Calculated properties

Calculations on Zn2TiO4 (zinc orthotitanate) in No. 95 with r²SCAN yield an αV/3 at 300 K (r2SCAN, full QHA) of 8.9 ×10⁻⁶ K⁻¹ and a percentage of the positive CTE contribution offset by negative-Grüneisen modes at 300 K (r2SCAN) of 0.00 %. When Zn2TiO4 (alloy, Fd-3m) is measured, the linear thermal expansion coefficient is 11.7 10⁻⁶/K (293 to 1298 K, high-temperature powder XRD).
Calculations on chalcopyrite CdSiAs2 in I-42d with r2SCAN+rVV10 yield an αV/3 at 300 K (r2SCAN, full QHA) of 5.4 ×10⁻⁶ K⁻¹, a percentage of the positive CTE contribution offset by negative-Grüneisen modes at 300 K (r2SCAN) of 17 %, a r²SCAN coefficient of thermal expansion along the direction of lowest expansion at 300 K of -0.1 ×10⁻⁶ K⁻¹ and a largest principal thermal expansion coefficient at 300 K calculated with r2SCAN of 8.0 ×10⁻⁶ K⁻¹.